According to rSCAN, CuAu-ordered Ga2AsP (P-4m2) has a volume of 21.7 Å³ per atom. At the DFT-LDA level, a 2D sheet of molybdenum oxide (MoO3) shows an ionization potential of 8.77 eV. At the DFT (PBEsol) level, sodium lithium niobium selenide (NaLiNbSe2) (P3m1) (remark: doubtful: it includes the strain energy of another functional's geometry) shows an energy of formation of -0.71 eV per atom. At the WC level, Sr2RuO2S2 (I4/mmm) (+1.5% biaxial strain in the (110) plane) shows a net moment of 0.27 μB per atom. At the MACE-MPA-0 (machine-learned potential) level, a 2D sheet of vanadium telluride (VTe2) (on the lattice of MoTe2) (remark: without LO-TO splitting) shows a top optical phonon of 256 cm⁻¹. According to DFT (PBE), θ-Al2O3 (C2/m) (+1.5% biaxial strain in the (001) plane) has a longest distance from Al to its first shell of neighbours of 2.042 Å and a strain normal to the (001) plane of -0.678 %. In the lab, SnSSe (alloy, P-3m1) shows a band gap of 1.59 eV (nanostructure, diffuse reflectance). At the PBE0@PBE level, SnSSe (P3m1) (+1.2% uniaxial strain along [1-100]) shows a computed band gap of 1.86 eV. According to PBE+D3(BJ), ordered InTe0.5Se0.5 (R3m) has a mean distance to the nearest neighbour of 2.756 Å, a lattice constant a of 4.190 Å, a lattice constant c of 25.45 Å and a mean distance from the In site to its 4 nearest neighbours of 2.772 Å. According to DFT (PBE), the Lu-Fe-Pb compound LuFe2Pb2 (I4/mmm) has a net moment of 0.97 μB per atom. According to rev-vdW-DF2, ZnSn3O4 (P4mm) (at 1 GPa) has a volume of 17.0 Å³ per atom. According to DFT (PBEsol), ordered HgS0.5Te0.5 (P3m1) (-0.5% biaxial strain in the (0001) plane) (remark: without LO-TO splitting) has a top optical phonon of 239 cm⁻¹. At the DFT (PBEsol) level, MoReS2Te2 (Imm2) (+1% biaxial strain in the (001) plane) shows a volume of 21.5 Å³ per atom. In the lab, unstrained Ni (fcc, Fm-3m) shows a saturation moment per atom of 0.6 μB. According to DFT-LDA, Ni (Fm-3m) (+1.6% uniaxial strain along [001], other dimensions held) has a net moment of 0.62 μB per atom. At the PET-OMAD-S (machine-learned potential) level, ZnIn2SnO6 (P-6m2) (at 1.5 GPa) shows a volume of 12.5 Å³ per atom. According to optB88-vdW, rubidium cobalt gold carbide (Rb4CoAuC4) (P-3m1) has an energy of formation of 0.15 eV per atom. At the r2SCAN meta-GGA level, the Mo-Ru-Cu-Al compound Mo2RuCuAl8 (Pmm2) (+2% biaxial strain in the (001) plane) shows a longest distance from Ru to its first shell of neighbours of 2.837 Å and a strain normal to the (001) plane of -0.846 %. According to PBE0@PBE, InAlO3 (Cm) has a computed smallest direct gap of 4.475 eV. At the DFT-LDA level, silver indium chloride (AgInCl4) (C2/m) shows a computed band gap of 1.54 eV. At the SCAN level, manganese zinc oxide (Mn3ZnO4) (R-3m) shows a density of states within about 0.2 eV of the Fermi level of 0.030 states/eV per atom, a spin polarisation near the Fermi level of 59.22 % and a largest spin moment on one atom of 4.539 μB. According to DFT (PBEsol), scheelite SrWO4 (at 7.5 GPa) (remark: doubtful) has a mean electron mass of 3.50 electron masses. At the rVV10 level, cesium lithium copper fluoride (CsLiCuF4) (P4/mmm) shows an energy of formation of -2.32 eV per atom. At the PBE+D3(BJ) level, Ga4As3Bi (Pmm2) shows a density of states within about 0.2 eV of the Fermi level of 0.015 states/eV per atom. At the PET-OMAD-S (machine-learned potential) level, LuAlO3 (P63/mmc) (-0.5% biaxial strain in the (10-10) plane) shows a volume of 11.2 Å³ per atom. According to DFT (PBE), a 2D sheet of ordered MoS1.5Te0.5 (-1.5% biaxial strain in its plane) has a mean electron mass of 1.06 electron masses.